We ran PBEsol on MnCaSSe (space group Cm) (-1.6% uniaxial strain along [100]) and found that its lattice constant a is 6.660 Å, its lattice constant b is 3.898 Å, its lattice constant c is 6.692 Å, its density is 4.184 g/cm³, its mean distance to the nearest neighbour is 2.662 Å and its shortest distance from Se to its first shell of neighbours is 2.675 Å.
We ran PBE on Bi2TiWO8 (space group C2) (+2.4% uniaxial strain along [010]) and found that its lattice constant a is 7.147 Å, its lattice constant b is 11.73 Å, its lattice constant c is 5.051 Å, its density is 7.957 g/cm³, its mean distance to the nearest neighbour is 1.943 Å and its shortest distance from W to its first shell of neighbours is 1.833 Å.
When intermetallic La2Co3 (space group Cmce) is calculated with PBE, the lattice constant a is 4.770 Å, the lattice constant b is 10.31 Å, the lattice constant c is 7.806 Å, the density is 7.866 g/cm³, the mean distance to the nearest neighbour is 2.617 Å and the shortest distance from Co to its first shell of neighbours is 2.385 Å. In experiments on it, a = 4.853, b = 10.35, c = 7.801 Å (on the paper's own axes).
When ordered Hf0.5Ti1.5NbN3 (space group P3m1) (at 4 GPa) is calculated with PBEsol, the lattice constant a is 3.031 Å, the lattice constant c is 15.00 Å, the density is 8.241 g/cm³, the mean distance to the nearest neighbour is 2.139 Å, the shortest distance from Hf to its first shell of neighbours is 2.183 Å and the longest distance from Hf to its first shell of neighbours is 2.196 Å.